Calculated properties

1. SbAsN2O2 (space group P1, triclinic): vdW-DF2 volume 18.7 Å3/atom
2. Ba2PI (space group R-3m, rhombohedral): r2SCAN volume 40.8 Å3/atom
3. Hf4NbMoC5N (space group P1): PBEsol volume 11.5 Å3/atom
4. Zn3HgS4 (space group P63mc): Stillinger-Weber (force field) volume 21.1 Å3/atom
5. Pt4Mo (space group I4/m, tetragonal): PET-OMat-S (machine-learned potential) volume 15.5 Å3/atom
6. VMoO5 (space group P4/n): BEEF-vdW (remark: doubtful) volume 15.3 Å3/atom [observed: volume = 13.30 Å³/atom (diffraction)]
7. Ru6Nb5Ta (space group Immm, orthorhombic): PBEsol volume 15.5 Å3/atom
8. Si2S3O (space group C2): revTPSS volume 20.7 Å3/atom
9. GaIn5Sb6 (space group C2, monoclinic): r2SCAN volume 34.1 Å3/atom
10. Pb2CGe (space group R3m): PBEsol volume 24.7 Å3/atom
11. Pd2ZnSi2 (space group C2/m): r²SCAN+D3(BJ)-ATM volume 15.8 Å3/atom
12. W2Pd (space group P4/nmm): HSE06 volume 15.4 Å3/atom
13. VSnS2Se2 (space group P2/m): rev-vdW-DF2 volume 21.6 Å3/atom
14. MoGe2 (space group P6222): PBEsol volume 14.8 Å3/atom [observed: MoGe2 (Pnma): volume = 15.65 Å³/atom (diffraction)]
15. InKP (space group P-1, triclinic): PET-MAD-S 1.6+D3(BJ) (machine-learned potential) volume 28.4 Å3/atom
16. MgZnCdHgTe4 (space group I-4): HSE06 volume 33.2 Å3/atom
17. Hg3STe2 (space group Cmc21): PET-OMat-S+D3(BJ) (machine-learned potential) volume 31.8 Å3/atom
18. Pd3PtNi4Ge2Ti2 (space group I4mm, tetragonal): r2SCAN volume 13.9 Å3/atom
19. GaSbO4 (space group C2/m, monoclinic): PBEsol volume 12.6 Å3/atom
20. MgCdO2 (space group P1, triclinic): r2SCAN volume 13.9 Å3/atom
21. gupeiite (Fe3Si): SevenNet-0 (machine-learned potential) volume 11.0 Å3/atom [observed: volume = 11.34 Å³/atom (diffraction)]
22. ZrSrN2 (space group Imma, orthorhombic): HSE03+SOC volume 14.5 Å3/atom
23. In2CuAu6 (space group P42/mnm, tetragonal): r2SCAN volume 17.6 Å3/atom
24. SrAs (space group Immm, orthorhombic): PET-OMAD-S (machine-learned potential) volume 31.8 Å3/atom
25. Zn5Pd4Hf (space group P4/mmm, tetragonal): r2SCAN volume 14.7 Å3/atom
26. Nb6CN2 (space group P-31m): PET-OMat-S (machine-learned potential) volume 14.0 Å3/atom
27. BiAlS2 (space group R-3m, rhombohedral): PBEsol volume 21.6 Å3/atom
28. Au2EuGe2 (space group Fmmm, orthorhombic): SevenNet-l3i5 (machine-learned potential) volume 21.6 Å3/atom
29. Zn4Cr (space group I4/m, tetragonal): MACE-MPA-0 (machine-learned potential) volume 14.8 Å3/atom
30. NbTe3 (space group Cmcm, orthorhombic): rev-vdW-DF2 volume 26.4 Å3/atom
31. Al6N2P3As (space group Cm, monoclinic): PBEsol volume 16.7 Å3/atom
32. Zn6Ir2Mg (space group R-3m, rhombohedral): PET-OMat-S (machine-learned potential) volume 14.5 Å3/atom